NaRbBi2O4 [C2] | SevenNet-0 (machine-learned potential) | isotropic shear modulus μ (Hill approximation): 10.16 GPa | E_VRH: 24.93 GPa | Poisson's ratio ν_H in the Hill approximation: 0.227 | v_L (polycrystal): 2.278 km/s | isotropic aggregate V_S: 1.354 km/s | θ_D from the mean sound velocity: 159.0 K
orthorhombic LaSe2 [Pma2, no. 28] | hybrid DFT (HSE06) | calculated band-gap energy: 0.7 eV; vs experimental value: LaSe2 (P21/c): band gap 1.06 eV (film, optical transmission)